Calculated properties

PBEsol predicts that PdAsS in P213, cubic has a density of electronic states g(E) within roughly 0.4 eV on either side of the Fermi level of 0.449 states/eV per atom, a modulus of rigidity (Hill average) of 43.61 GPa, a Young's modulus (Voigt–Reuss–Hill average) of 116.9 GPa, a stiffness matrix element C11 of 199.7 GPa, a stiffness matrix element C12 of 82.79 GPa and a stiffness matrix element C44 of 35.81 GPa.
PBE gives B2 YCu a density of electronic states g(E) within roughly 0.4 eV on either side of the Fermi level of 0.734 states/eV per atom.
LDA gives CoOsAl2 in P4/mmm, tetragonal a density of electronic states g(E) within roughly 0.4 eV on either side of the Fermi level of 0.673 states/eV per atom and a ΔH_mix relative to OsAl (Pm-3m) and CoAl (Pm-3m) of 23.70 meV per atom.
PBEsol gives fluorite-type AuGa2 a density of electronic states g(E) within roughly 0.4 eV on either side of the Fermi level of 0.299 states/eV per atom.
RPBE gives IrRhAl2 in P4/mmm, tetragonal (periodic 2/2 multilayer) (remark: doubtful) a density of electronic states g(E) within roughly 0.4 eV on either side of the Fermi level of 0.285 states/eV per atom.
PBE gives HfTaC2 in P4/mmm, tetragonal (periodic 1/1 multilayer) a density of electronic states g(E) within roughly 0.4 eV on either side of the Fermi level of 0.260 states/eV per atom.
r2SCAN predicts that aluminum (Al) has a density of electronic states g(E) within roughly 0.4 eV on either side of the Fermi level of 0.388 states/eV per atom.
PBEsol gives δ-titanium hydride a density of electronic states g(E) within roughly 0.4 eV on either side of the Fermi level of 0.458 states/eV per atom, a stiffness matrix element C11 of 127.6 GPa, a stiffness matrix element C12 of 164.8 GPa and a stiffness matrix element C44 of -13.63 GPa.
PBEsol predicts that rock-salt titanium carbide has a density of electronic states g(E) within roughly 0.4 eV on either side of the Fermi level of 0.160 states/eV per atom, a modulus of rigidity (Hill average) of 190.3 GPa, a Young's modulus (Voigt–Reuss–Hill average) of 461.2 GPa, a stiffness matrix element C11 of 551.9 GPa, a stiffness matrix element C12 of 124.0 GPa and a stiffness matrix element C44 of 176.1 GPa. In experiments on it, the shear modulus is 183 GPa (polycrystal, 298 K), the Young's modulus is 450 GPa (refractory fibre), the C11 is 513 GPa (halite, single crystal), the C12 is 113 GPa (cubic, single crystal, 298 K) and the C44 is 178 GPa (halite, single crystal).
PBEsol gives lithium (Li) in Im-3m, cubic a density of electronic states g(E) within roughly 0.4 eV on either side of the Fermi level of 0.496 states/eV per atom, a modulus of rigidity (Hill average) of 4.20 GPa, a Young's modulus (Voigt–Reuss–Hill average) of 11.45 GPa, a stiffness matrix element C11 of 14.77 GPa, a stiffness matrix element C12 of 13.53 GPa and a stiffness matrix element C44 of 11.21 GPa. Experiment gives Li (Im-3m) a shear modulus of 4.22 GPa, a Young's modulus of 10.7 GPa (298 K, Hill average of elastic constants measured by nanoindentation), a C11 of 13.1 GPa (single crystal, 300 K, adiabatic), a C12 of 11.44 GPa (bcc, single crystal, 298 K) and a C44 of 9.6 GPa (single crystal).
SCAN gives ruthenium aluminide (RuAl) in R-3m, rhombohedral a density of electronic states g(E) within roughly 0.4 eV on either side of the Fermi level of 0.693 states/eV per atom.
PBE gives TiAl in P-3m1 (2 + 2 superlattice) a density of electronic states g(E) within roughly 0.4 eV on either side of the Fermi level of 0.809 states/eV per atom.
PBEsol gives Sn3Ge5 in P-43m a density of electronic states g(E) within roughly 0.4 eV on either side of the Fermi level of 0.076 states/eV per atom, a modulus of rigidity (Hill average) of 33.57 GPa, a Young's modulus (Voigt–Reuss–Hill average) of 83.75 GPa, a max. Γ phonon freq. (computed cell) of 242.4 cm⁻¹, a ΔE_mix vs. Fd-3m Ge and Fd-3m Sn of 41.26 meV per atom and a VRH Poisson's ratio of 0.247.
PBEsol gives AlB2-type NbB2 in P6/mmm a density of electronic states g(E) within roughly 0.4 eV on either side of the Fermi level of 0.338 states/eV per atom, a modulus of rigidity (Hill average) of 219.9 GPa, a Young's modulus (Voigt–Reuss–Hill average) of 531.4 GPa, a stiffness matrix element C11 of 622.1 GPa, a stiffness matrix element C12 of 120.3 GPa and a stiffness matrix element C13 of 196.3 GPa. In experiments on it, the Young's modulus is 630 GPa.
r2SCAN gives CuIr in P4/mmm, tetragonal a density of electronic states g(E) within roughly 0.4 eV on either side of the Fermi level of 1.312 states/eV per atom and a ΔE_mix vs. Fm-3m Ir and Fm-3m Cu of 258.1 meV per atom.
PBE gives B2 MoW in Pm-3m, cubic a density of electronic states g(E) within roughly 0.4 eV on either side of the Fermi level of 0.537 states/eV per atom and a ΔE_mix vs. Im-3m Mo and Im-3m W of -10.33 meV per atom.
vdW-DF-cx gives ScPb3Se4 in Pm-3m (remark: doubtful) a density of electronic states g(E) within roughly 0.4 eV on either side of the Fermi level of 0.528 states/eV per atom.
PBEsol predicts that TaW in P4/nmm, tetragonal (periodic 4/4 multilayer) has a density of electronic states g(E) within roughly 0.4 eV on either side of the Fermi level of 0.654 states/eV per atom.
PBE predicts that Sr3Ag in Pm-3m, cubic has a density of electronic states g(E) within roughly 0.4 eV on either side of the Fermi level of 0.977 states/eV per atom.
SCAN gives Si2GeC in P-4m2 a density of electronic states g(E) within roughly 0.4 eV on either side of the Fermi level of 0.125 states/eV per atom.
PBE+SOC gives gold (Au) a density of electronic states g(E) within roughly 0.4 eV on either side of the Fermi level of 0.312 states/eV per atom.
PBEsol predicts that YAg in Pm-3m has a density of electronic states g(E) within roughly 0.4 eV on either side of the Fermi level of 0.817 states/eV per atom and a max. Γ phonon freq. (computed cell) of 152.4 cm⁻¹.
PBE gives TaV2B6 in R-3m a density of electronic states g(E) within roughly 0.4 eV on either side of the Fermi level of 0.428 states/eV per atom.
r2SCAN gives Sc3SnC in Pm-3m a density of electronic states g(E) within roughly 0.4 eV on either side of the Fermi level of 0.434 states/eV per atom.